* Zn₃Al₄Ga intermetallic [R3̄m, #166]: GGA-PBEsol atomic volume 15.6 Å^3/atom
* MnIr₂Zn intermetallic [R3̄m, #166]: r²SCAN atomic volume 13.6 Å^3/atom
* trigonal barium disilicide [P3̄m1, #164], (112̄0) biaxial strain, ε = +0.75%: PET-OMat-S (machine-learned potential) atomic volume 26.0 Å^3/atom; vs experimental value: unstrained BaSi2 (P-3m1): volume = 25.20 Å³/atom (diffraction)
* rubidium lutetium telluride RbLuTe₂ [P6₃/mmc, #194]: GGA-PBEsol atomic volume 34.7 Å^3/atom
* Tl₂O₆BrCl [R3m, #160]: HSE atomic volume 19.3 Å^3/atom
* CSe2 [Pbcn]: r2SCAN+D3(BJ) atomic volume 29.7 Å^3/atom
* LuPo [R-3m]: r²SCAN atomic volume 30.2 Å^3/atom; vs experimental value: LuPo (Fm-3m): volume = 29.20 Å³/atom (diffraction)
* CuCdAlSe3 [Cm]: AM05 atomic volume 24.1 Å^3/atom
* SnSiAs₂ [I4̄2d, #122]: r²SCAN atomic volume 24.3 Å^3/atom
* MgCd₅Se₂Te₄ [P3m1, #156]: GAM atomic volume 35.7 Å^3/atom
* C₃H₁₂InN [R3m, #160]: r2SCAN+D3(BJ) atomic volume 10.0 Å^3/atom
* Zr₆CO₂ [P3̄1m, #162]: mBEEF atomic volume 16.1 Å^3/atom